First-principles data

[PBEsol] GaAl3B2N6 (space group P3m1), at 4 GPa: unit-cell parameter a = 2.940 Å, unit-cell edge length c = 14.40 Å, ρ = 3.950 g/cm³, mean nearest-neighbor separation = 1.719 Å, shortest Al nearest-neighbour distance = 1.826 Å, maximum distance from Al to its first-shell neighbors = 1.883 Å
[revPBE] TiP2S6 (space group Fdd2): atomic volume = 27.5 A^3/atom; vs experiment: volume 24.13 Å³/atom (diffraction)
[PBEsol] Li6CdIn5 (space group P3m1): atomic volume = 18.9 A^3/atom
[PBEsol] SnSi4C2Ge3 (space group Cm), ε_[001] = +1%, uniaxial: unit-cell parameter a = 12.13 Å, b-axis length = 3.648 Å, unit-cell edge length c = 8.962 Å, ρ = 4.533 g/cm³, mean nearest-neighbor separation = 2.070 Å, shortest Si nearest-neighbour distance = 1.886 Å